Calculated properties

| Crystal | Symmetry | Case | Method | Remark | Result | measured |
|---|---|---|---|---|---|---|
| rock-salt ZnO | Fm-3m | +1% biaxial strain in the (001) plane | PET-MAD-S 1.6+D3(BJ) (machine-learned potential) | - | strain energy 1.404 meV per atom; mean biaxial stress (tension positive) 2.291 GPa | - |
| BiNbO₂ | R3̄m | lattice fixed to that of ScNbO₂ | GGA-PBEsol | - | computed energy band gap 0.00 eV | - |
| Li2BiNbO6 | R-3 | - | MACE-MPA-0 (machine-learned potential) | - | G_Hill 68.13 GPa; E_Hill 171.6 GPa; C11 208.9 GPa; C12 65.17 GPa; C13 82.08 GPa; C33 192.0 GPa | - |
| PtAgCu2 | R-3m | - | PET-OMAD-S (machine-learned potential) | - | E_form -0.02 eV per atom | - |
| Ga₂NP | P3m1 | - | WC | - | near-Fermi-level density of states (DOS, window half-width ≈ 0.2 eV) 0.088 states/eV per atom | - |
| Zr₂CrN | P6₃/mmc | - | GGA-PBE | doubtful: it includes the strain energy of another functional's geometry | E_form -0.61 eV per atom | - |
| CsKS | F4̄3m | - | r2SCAN+D4 | - | E_form -1.22 eV per atom | - |
| ordered Sn₀.₇₅Ge₀.₂₅O | Cm | external pressure of 3 GPa | B3LYP | - | computed lowest direct bandgap 2.822 eV | - |
| In5GaP6 | P3m1 | - | LDA | - | effective mass of electrons 0.09 m_e | - |
| ordered BaAl₂As₀.₅P₁.₅ | P2₁ | uniaxial strain ∥ [100]: -1.5% | PBE+D4 | - | hole effective mass (harmonic mean over directions) 0.727 m_e; strain energy 1.025 meV per atom; uniaxial normal stress (compression negative) -0.892 GPa | - |
| ordered PbZr₀.₅Ti₀.₅O₃ | P4mm | (100)-plane biaxial strain: -3% | GGA-PBEsol | - | lowest ω_opt(Γ) (< 0 if imaginary) -31.38 cm-1; average ε∞ 6.820; static refractive index n(0) averaged over directions 2.611 | PbZr0.5Ti0.5O3 (alloy, P4mm): refractive index = 2.54 (film, ellipsometry at 633 nm); PbZr0.5Ti0.5O3 (perovskite, P4mm): electronic permittivity = 5.64 (film, spectroscopic ellipsometry) |
| WO3 | P4/nmm | +1.5% biaxial strain in the (001) plane, other dimensions held | GGA-PBEsol | without LO-TO splitting | maximum zone-center phonon frequency (no LO-TO splitting) 970 cm-1 | - |